Simulation summary

| compound | space group | system | method | remark | result | lab value |
|---|---|---|---|---|---|---|
| PtLiSi | F-43m | +2% biaxial strain in the (001) plane | AM05 | - | D(E) averaged from about 0.2 eV below to about 0.2 eV above EF 0.440 states/eV per atom; average Fermi velocity 8.246 10⁵ m/s; E(ε) − E(0) 3.775 meV per atom; avg. in-plane stress (+ = tension) 2.030 GPa | - |
| hexagonal Pd2CuBi | P-6m2 | same cell size and shape as Pd2CuSn | optB88-vdW | - | calculated E_gap 0.0 eV | - |
| trigonal ordered Mo0.5W0.5N | P3m1 | - | r2SCAN | - | volume 10 Å3/atom | - |
| monoclinic ordered Sc0.125Al0.875N | Cm | +4.5% [100]/[001] shear strain | LDA | - | average electron effective mass 0.34 m₀ | - |
| monoclinic ordered AlP0.2As0.4Sb0.4 | Cm | - | PBE | - | hole effective mass mh* harmonically averaged over directions 0.327 m₀ | - |
| orthorhombic Hf2VNbSi4 | Pmmm | - | PET-MAD-S 1.6 (machine-learned potential) | - | formation energy -0.3 eV/atom | - |
| cubic CuCoAl2 | Fm-3m | same cell size and shape as IrCoAl2 | SevenNet-0 (machine-learned potential) | without LO-TO splitting | ω_max(Γ) 225 cm⁻¹ | - |
| wurtzite aluminum nitride | P63mc | - | PET-MAD-S 1.6 (machine-learned potential) | - | volume 10 Å3/atom | volume = 10.43 Å³/atom (diffraction) |